Compound & Symmetry & Case & lab value & Functional & Remark & Result \\
\hline
Fe₂Mo & P6₃/mmc & - & - & GGA-PBE & doubtful & magnetic moment 0.4 μB/atom \\
Sn₃Ge₃N₈ & R3 & under biaxial strain of -1.6% in the (0001) plane & - & PET-OMat-S (machine-learned potential) & - & energy relative to the unstrained cell 5.120 meV/atom; mean in-plane stress, positive in tension -3.826 GPa \\
NaBiO₂ & P6₃/mmc & - & - & GGA-PBE & - & formation energy -1.1 eV/atom \\
SnPbSSe & - & sheet, in-plane strain: -0.75%, biaxial & - & HSE06@PBE & doubtful & ionization potential 4.8 eV \\
CoGaAl & F4̄3m & - & - & GGA-PBE & - & computed band gap 0.0 eV \\
TaRuCoAl & P4mm & - & - & GGA-PBEsol & - & formation energy -0.5 eV/atom \\
Al₃PN₂ & Cmc2₁ & - & - & GGA-PBEsol & - & electron effective mass 0.38 m_e \\
CdSnO3 & Pnma & - & - & GGA-PBE & - & energy relative to the Cm structure -95.43 meV/atom \\
LiCuCl2 & R-3m & - & - & GGA-PBE & - & electron effective mass 0.39 m_e \\
Zn₅SSe₂Te₂ & R3m & - & - & SevenNet-l3i5 (machine-learned potential) & - & lowest optical phonon at the zone centre (negative if imaginary) 27.59 cm⁻¹ \\
YScAlN₃ & Imm2 & - & - & SevenNet-0 (machine-learned potential) & - & formation energy -1.5 eV/atom \\
Zr₃VN₄ & Pm3̄m & +1% biaxial (001) strain at constant perpendicular cell length & - & SevenNet-l3i5 (machine-learned potential) & - & energy relative to the unstrained cell 4.506 meV/atom; mean in-plane stress, positive in tension 5.991 GPa \\
Ta2O5 & I4/mmm & - & Ta2O5 (Amm2): band gap = 4.0 eV (powder, diffuse reflectance) & HSE06@PBE & - & computed smallest direct gap 3.499 eV \\
CrTeO₆ & P4mm & external pressure of 20 GPa & - & PET-MAD-S 1.6 (machine-learned potential) & - & volume 12 Å³/atom \\
Mn3ZnTe4 & P-43m & - & - & r²SCAN & - & density 4.900 g/cm³; mean distance to the nearest neighbour 2.702 Å; lattice constant a 6.308 Å; mean distance from the Mn site to its 4 nearest neighbours 2.752 Å \\
SnMoSe₄ & P3m1 & - & - & vdW-DF & - & computed band gap 0.0 eV \\